Computed values

monoclinic Na5GaGe2 (001) (P2_1/m, No. 11)
functional: r2SCAN
ΔE_ads of undissociated CH4 at the r²SCAN level: -0.10 eV

ZrSe2 (P-3m1)
functional: HSE06+D3
net spin moment: 0.0 μ_B/atom

monoclinic V2Mo2O11 (P2_1/m, No. 11)
functional: r²SCAN+U
E_f: -2.0 eV per atom

triclinic HfZr27Ti26C54 (P-1, No. 2)
functional: r2SCAN
E_f: -0.9 eV per atom

Tl2ZnGeTe4 (I-42m), neutral Te vacancy
functional: r²SCAN+rVV10
total magnetic moment change ΔM upon vacancy formation: 0.00 Bohr magnetons

Pa4Al3 (P6/mmm)
functional: r2SCAN
V/N: 22 Å^3/atom

AgInMo2O8 (P2/c)
functional: HSE06
E_f: -1.6 eV per atom

orthorhombic Gd2OSe2 (Pnma, No. 62)
functional: r2SCAN
E_f: -2.7 eV per atom

monoclinic Ag8Cd4PdGe3Te12Se4 (Cm, No. 8)
functional: r²SCAN+rVV10
V/N: 30 Å^3/atom

orthorhombic Ba3SiS5 (011) (Pnma, No. 62)
functional: r2SCAN
surface energy per unit area: 0.4 J/m²

monoclinic RbWOBr4 (C2/m, No. 12)
functional: r²SCAN+rVV10
net spin moment: 0.0 μ_B/atom

hcp osmium
functional: r2SCAN
V/N: 14 Å^3/atom
observed: volume = 13.99 Å³/atom (diffraction)